Computed values

cubic HfO2 [Fm-3m] by DFT-PBE → average volume per atom 10.9 Å³/atom; vs measured: volume = 11.15 Å³/atom (diffraction)
MgNi4O8 [R-3m] by DFT-PBEsol → average volume per atom 10.2 Å³/atom
Ni4PtGe [P-6m2] by DFT-PBEsol → average volume per atom 11.9 Å³/atom
SnSi2Ge3 [Cc] by DFT-PBE → average volume per atom 24.2 Å³/atom
LaSc [P4/mmm], (001) biaxial strain, ε = -2% by DFT-PBEsol → average volume per atom 28.2 Å³/atom
RhCoIr2 [C2/m] by DFT-PBE (remark: not the ground state) → average volume per atom 13.6 Å³/atom
MgZn5O6 [P3m1] by DFT-PBEsol → average volume per atom 11.8 Å³/atom
ZrMoCSn [Pmm2] by PET-OMAD-S (machine-learned potential) → average volume per atom 18.8 Å³/atom
willemite-II Si3N4 [I-43d], +3% uniaxial strain along [001] by DFT-PBE → average volume per atom 9.8 Å³/atom; vs measured: unstrained Si3N4 (P63/m): volume = 10.39 Å³/atom (200 K, diffraction)
PbCdF4 [P4/mmm] by optB88-vdW → average volume per atom 15.2 Å³/atom
Sr2InTaO6 [I4/m] by DFT-r2SCAN → average volume per atom 13.5 Å³/atom; vs measured: volume = 13.68 Å³/atom (diffraction)
rutile TiO2 [P42/mnm], -1.6% uniaxial strain along [001] by Buckingham (force field) → average volume per atom 10.0 Å³/atom; vs measured: unstrained TiO2 (P42/mnm): volume = 10.40 Å³/atom (diffraction)